Simulation summary

When 2H-SnS2 [P-3m1] is calculated with revPBE+D3(BJ), the cell volume per atom is 21.6 Å³/atom.
When indium(I) oxide (In2O) [Pn-3m, cubic] is calculated with PBEsol+D3(BJ), the density of states within about 0.2 eV of the Fermi energy is 0.527 states/eV per atom.
We ran DFT-r2SCAN on Ba2BiTaO6 [R-3] (remark: doubtful: it includes the strain energy of another functional's geometry) and found that its formation energy per atom is -2.78 eV per atom.
We ran MACE-MPA-0 (machine-learned potential) on Ag3Co [P-6m2, hexagonal] ((0001) in-plane biaxial strain of -2%) and found that its cell volume per atom is 16.0 Å³/atom.
When PtCuAl2 [P21] (+3.6% shear strain between [100] and [010]) is calculated with DFT-r2SCAN, the calculated E_gap is 0.00 eV.
Measurements on InN (P63mc) find a volume of 15.39 Å³/atom (diffraction). We ran MACE-MPA-0 (machine-learned potential) on rocksalt indium(III) nitride and found that its cell volume per atom is 12.9 Å³/atom.
We ran PET-OMat-S+D3(BJ) (machine-learned potential) on Mo3WS4Se4 [P3m1, trigonal] ((0001) in-plane biaxial strain of -1.2%) and found that its cell volume per atom is 18.3 Å³/atom.
We ran PET-OMAD-S (machine-learned potential) on C54 titanium disilicide [Fddd, orthorhombic] (+2.4% equibiaxial strain in (001), other strain components zero) and found that its E_strain is 14.38 meV/atom and its average of the two in-plane principal stresses (tension taken as positive) is 6.594 GPa.
When CoNi [R-3m] is calculated with rVV10, the cell volume per atom is 11.0 Å³/atom.
When VTiTa2C4 [P2/m, monoclinic] is calculated with DFT-PBEsol, the cell volume per atom is 10.2 Å³/atom.
We ran PBE+D3(BJ) on Sn3TiS8 [Pm, monoclinic] ((001) in-plane biaxial strain of +0.8%) and found that its cell volume per atom is 21.9 Å³/atom.
When ZrPbCO [P3m1, trigonal] is calculated with rev-vdW-DF2, the crystallographic density Dx is 7.147 g cm⁻³, the average distance from each atom to its closest neighbor is 2.182 Å, the cell parameter a is 3.752 Å, the lattice parameter c is 6.220 Å and the mean distance between the zirconium site and the 4 closest atoms is 2.181 Å.
We ran DFT-PBEsol on Ga3B2N5 [I-4m2, tetragonal] (+4.5% shear, axes [001] and [110]) and found that its calculated E_gap is 2.81 eV.
When Ga3In5P3Sb5 [Pm, monoclinic] ((100) in-plane biaxial strain of +2.4%) is calculated with DFT-PBEsol, the calculated E_gap is 0.00 eV.
When Mg6Cd2S5Se3 [P3m1, trigonal] is calculated with PET-OMat-S (machine-learned potential), the formation energy per atom is -1.17 eV per atom.
When Ga2S2Te [I41md, tetragonal] is calculated with DFT-PBEsol, the formation energy per atom is -0.57 eV per atom.